| crystal | symmetry | case | expt. | theory | remark | result |
|---|---|---|---|---|---|---|
| Mg4Ga2O7 | P63/mmc, hexagonal | - | - | DFT (r2SCAN) | - | computed smallest direct gap 3.393 eV |
| Pd2Ni2GeSi | P-6m2, hexagonal | - | - | DFT (PBE) | - | volume 13 Å³/atom |
| MoCoSi | F-43m, cubic | -3% equibiaxial strain in (001) | - | DFT (PBEsol) | - | volume 13 Å³/atom |
| ReO3-type aluminium trifluoride | - | +0.75% equibiaxial strain in (111) | unstrained AlF3 (R-3c): volume 10.92 Å³/atom (diffraction) | DFT (PBEsol) | - | volume 12 Å³/atom |
| fcc elemental ruthenium | - | - | Ru (hcp, P63/mmc): transverse speed of sound 3740 m/s; Ru (hexagonal, P63/mmc): Debye temperature 600 K | DFT (PBEsol) | - | transverse speed of sound in a polycrystal 3.991 km/s; elastic Debye temperature 556.2 K |
| LiNbO3-type InFeO3 | R3c, rhombohedral | - | - | hybrid DFT (HSE06) | not the ground state | net magnetic moment 1.0 μB/atom |
| NbAs | P-6m2 | - | NbAs (body-centred tetragonal, non-centrosymmetric (C4v), I41md): highest zone-centre phonon 275 cm⁻¹ (single crystal, 300 K, Raman spectroscopy) | PET-MAD-S 1.6 (machine-learned potential) | without LO-TO splitting | highest zone-center phonon frequency 275 cm-1 |
| Ti2SnMoS8 | C2/m, monoclinic | - | - | DFT (PBEsol) | - | formation energy -0.9 eV/atom |
| Ta2ZnSi | Pmmm | - | - | DFT (PBE) | - | density 11.92 g/cm³; mean distance to the nearest neighbour 2.799 Å; lattice constant a 2.839 Å; lattice constant b 3.917 Å; lattice constant c 5.704 Å; mean distance from the Si site to its 12 nearest neighbours 2.810 Å |
| ThNi2Ge2 | I4/mmm, tetragonal | +1.5% equibiaxial strain in (001) | - | DFT (r2SCAN) | - | strain normal to the (001) plane -1.406 % |
| InGaSSe | R3m, rhombohedral | -0.8% equibiaxial strain in (0001) | - | PBE+D3(BJ) | - | strain normal to the (0001) plane 0.512 % |
| NbTi3Si4 | Pmmm, orthorhombic | +1.5% equibiaxial strain in (001) | - | DFT (PBEsol) | - | volume 15 Å³/atom |
| Ba2TiSnO6 | P4/mmm, tetragonal | under uniaxial strain of +3% in the [100] direction, other dimensions fixed | - | DFT (PBEsol) | - | mean electron effective mass 0.38 m_e |
| Ag6GaAlF12 | R-3m, rhombohedral | - | - | DFT (PBEsol) | - | volume 14 Å³/atom |
| ScGe2SbTe5 | P3m1, trigonal | - | - | PET-OMat-S (machine-learned potential) | doubtful: it includes the strain energy of another functional's geometry | formation energy -0.4 eV/atom |
| MnNiZn2Te4 | Pmm2, orthorhombic | (001) in-plane biaxial strain of +2%, no out-of-plane cell relaxation | - | DFT (PBE) | doubtful: the k-mesh, or the interpolation on it, may be too coarse | net magnetic moment 0.4 μB/atom |
| ZrTiGe2 | Pmmn, orthorhombic | - | - | DFT (PBEsol) | - | lattice constant a 3.785 Å; lattice constant b 7.460 Å; lattice constant c 4.871 Å; density 6.867 g/cm³; mean distance to the nearest neighbour 2.644 Å |
| Gd5CoTl3 | P63/mcm, hexagonal | - | - | PBE+U | - | formation energy -0.3 eV/atom |
| Co3PtSi4 | R3, rhombohedral | - | - | GFN1-xTB (tight binding) | - | lowest optical phonon at the zone centre (negative if imaginary) 92.77 cm⁻¹ |
| TaNbC2 | P4/mmm | +1.5% uniaxial strain along [110] | - | WC | without LO-TO splitting | highest zone-center phonon frequency 628 cm-1 |
| Fe2Pt3 | R-3m | -1.5% biaxial strain in the (0001) plane, other dimensions held | - | optB88-vdW | - | density of states within about 0.2 eV of the Fermi level 1.062 states/eV per atom; spin polarisation near the Fermi level 2.33 %; largest spin moment on one atom 2.488 μB |
| mu-Nb7Co6 | - | +0.75% equibiaxial strain in (0001) | - | DFT (PBE) | - | density of states within about 0.4 eV of the Fermi level 1.113 states/eV per atom; energy relative to the unstrained cell 1.676 meV/atom; mean in-plane stress, positive in tension 2.650 GPa |
| HfPtSe4 | P2/m, monoclinic | - | - | GW (G0W0 from PBE) | doubtful | computed smallest direct gap 1.113 eV |
| LiAsSe2 | C2/m | - | - | PBE+D2 | doubtful: the gap is so narrow that the bands may be inverted | mean electron effective mass 0.09 m_e |